First-principles data

crystal & space group & case & measured & method & remark & result \\
\hline
scandium orthoaluminate (ScAlO$_{3}$) & R32, rhombohedral & +1.5% (10$\bar{1}$0) biaxial strain & - & DFT-LDA & - & calculated band gap 4.17 eV \\
GeSi4C5 & P3m1 & - & - & PET-OMat-S (machine-learned potential) & - & V/N 10.8 A^3/atom \\
ScAuSi & P$\bar{6}$m2, hexagonal & - & - & AM05 & doubtful: the average over energy may be far from the value at the Fermi level itself, and can even change the other way & average DOS within approximately ±0.2 eV of the Fermi level 0.357 states/eV per atom \\
Pt3Pb2TeS & R3m & +1.5% biaxial strain in the (0001) plane & - & GGA-PBE & - & ρ 11.35 g/cm³; mean nearest-neighbour distance 2.554 Å; lattice strain Δd/d$_{0}$ of the (0001) planes -1.335 % \\
Rh2P & Pnma & - & - & GGA-PBEsol & - & formation energy per atom -0.69 eV/atom \\
YIn$_{2}$GaO$_{6}$ & R3, rhombohedral & -2% uniaxial strain parallel to [1$\bar{1}$00] & - & GGA-PBE & - & calculated lowest direct bandgap 2.231 eV \\
MnZn & Pm$\bar{3}$m, cubic & - & - & revPBE & - & net magnetization 1.40 μB/atom \\
Pt$_{3}$NiGeSi$_{3}$ & Pm, monoclinic & +2% uniaxial strain parallel to [001] & - & GGA-PBEsol & - & average DOS within approximately ±0.2 eV of the Fermi level 0.299 states/eV per atom; energy difference ΔE with respect to the unstrained lattice 3.169 meV per atom; uniaxial normal stress (compression negative) 3.450 GPa \\
Sc$_{4}$InN$_{5}$ & C2/m, monoclinic & - & - & GGA-PBE & - & electron band mass 0.42 m₀ \\
ditantalum pentoxide (Ta$_{2}$O$_{5}$) & Pmm2, orthorhombic & +2% (001) biaxial strain & unstrained Ta2O5 (phase not stated): band gap = 3.9 eV & HSE06@PBE & - & calculated band gap 3.65 eV \\
TiNb$_{3}$O$_{8}$ & Immm, orthorhombic & -2% (001) biaxial strain & - & r2SCAN meta-GGA & - & maximum distance from Ti to its first-shell neighbors 1.941 Å; lattice strain Δd/d$_{0}$ of the (001) planes 0.808 % \\
WMo & R-3m & at 9 GPa & - & r2SCAN+SOC & doubtful: the k-mesh, or the interpolation on it, may be too coarse & average DOS within approximately ±0.2 eV of the Fermi level 0.693 states/eV per atom; average electron speed at the Fermi level 6.822 10⁵ m/s \\
HgAs2O6 & P-31m & +1.5% biaxial strain in the (0001) plane & - & GGA-PBE & - & calculated lowest direct bandgap 0.862 eV \\
NaMgAs & P4/nmm & -1.2% biaxial strain in the (001) plane & unstrained NaMgAs (P4/nmm): volume = 23.18 Å³/atom (diffraction) & SevenNet-0+D3(BJ) (machine-learned potential) & - & V/N 21.5 A^3/atom \\
silicon(IV) oxide (SiO$_{2}$) & Pna2$_{1}$, orthorhombic & +2.4% uniaxial strain parallel to [001] & unstrained SiO2 (P3221): volume = 12.58 Å³/atom (298 K, diffraction) & PBE+D3(BJ) & - & V/N 14.7 A^3/atom \\
germanium(II) sulfide (GeS) & - & two-dimensional (2D) nanosheet, constrained to the GeSe lattice & - & GGA-PBEsol & - & electron affinity (EA) 3.64 eV \\